First-principles data

InGa2AlO6 (No. 8) by PBEsol+D3(BJ) → volume 11.1 Å³/atom
Ga2PAs (Pmn21), -1% biaxial strain in the (001) plane by DFT (PBEsol) → volume 21.1 Å³/atom
Sr2TiRuO6 (No. 87) by PBE+rVV10L → volume 12.1 Å³/atom
NiCu2Ti (No. 216) by DFT (PBE) → volume 12.7 Å³/atom
glaserite-type K3NaCr2O8, (10-10) biaxial strain, ε = +1% by CHGNet 0.3.0 (machine-learned potential) → volume 17.2 Å³/atom; vs lab value: unstrained K3NaCr2O8 (P-3m1): volume 15.96 Å³/atom (diffraction)
Mg2InAl3O8 (R-3m) by DFT (PBEsol) → volume 10.3 Å³/atom
Nb2Ni2GeSi3 (Pm) by SevenNet-l3i5 (machine-learned potential) (remark: doubtful: it relaxed to a cell whose proportions differ from the given one's by over 8%) → volume 14.8 Å³/atom
Ti2ZrMoC4 (No. 12) by DFT (PBEsol) → volume 10.6 Å³/atom
zinc blende GaSb by MS2 → volume 28.5 Å³/atom
B5N2P3 (No. 44), (010) biaxial strain, ε = +2% by DFT (PBE) → volume 9.6 Å³/atom
Ge3Si3N8 (No. 6) by PET-OMat-S (machine-learned potential) → volume 11.6 Å³/atom
CrMoN2 (No. 164), under uniaxial strain of +0.75% in the [1-100] direction by PET-OMat-S (machine-learned potential) → volume 9.3 Å³/atom
BaCaTi2O6 (P4/mmm), -0.75% biaxial strain in the (001) plane by rigid-ion Morse (force field) → volume 12.0 Å³/atom
27R-SiC (R3m), +0.75% uniaxial strain along [1-100] by Tersoff (force field) → volume 10.4 Å³/atom; vs lab value: unstrained SiC (27-layer polytype, R3m): volume 10.34 Å³/atom (diffraction)
YSc2N3 (Immm), at 2 GPa by r2SCAN meta-GGA → volume 12.4 Å³/atom
HfNbO4 (No. 14) by DFT-LDA → volume 11.8 Å³/atom
TaNbO4 (Pmmm), -0.5% uniaxial strain along [010] by PET-OMat-S (machine-learned potential) → volume 12.1 Å³/atom
ZnCl2 (No. 166) by PBE+D3(BJ) → volume 21.4 Å³/atom; vs lab value: ZnCl2 (P21/c): volume 25.33 Å³/atom (diffraction)
Ta2TiC3 (No. 164) by DFT (PBEsol) → volume 10.6 Å³/atom
CaCN2 (No. 166), (0001) biaxial strain, ε = +1% by r2SCAN meta-GGA → volume 14.8 Å³/atom; vs lab value: unstrained CaCN2 (R-3m): volume 14.54 Å³/atom (diffraction)
GeSiO4 (No. 65), (001) biaxial strain, ε = +1% by rigid-ion Morse (force field) → volume 9.0 Å³/atom
Ba2ZnMoO6 (No. 225) by MACE-MPA-0 (machine-learned potential) → volume 13.9 Å³/atom
Zn2SSe (No. 156), under 3 GPa pressure by DFT-LDA → volume 19.4 Å³/atom
YInAl2N4 (No. 123) by PET-OMat-S+D3(BJ) (machine-learned potential) → volume 11.4 Å³/atom
In2NP (No. 160) by MACE-MPA-0+D3(BJ) (machine-learned potential) → volume 20.4 Å³/atom
w-BN (P63mc), -0.75% biaxial strain in the (0001) plane by DFT (PBEsol) → volume 5.8 Å³/atom; vs lab value: unstrained BN (F-43m): volume 5.91 Å³/atom (diffraction)
Ga3AlN4 (No. 215), under uniaxial strain of -0.5% in the [111] direction by rSCAN → volume 11.3 Å³/atom
Sn2GeS3 (No. 164) by DFT (PBE) → volume 23.2 Å³/atom
Al3P2As (No. 44) by GFN1-xTB (tight binding) → volume 21.4 Å³/atom
TaCl2I2 (Immm) by rev-vdW-DF2 → volume 29.9 Å³/atom
Na2WO4 (No. 63) by DFT (PBE) → volume 15.9 Å³/atom; vs lab value: Na2WO4 (Fd-3m): volume 13.59 Å³/atom (298 K, diffraction)
TiMoN2 (P-6m2), +1.2% uniaxial strain along [1-100] by PET-OMat-S (machine-learned potential) → volume 9.8 Å³/atom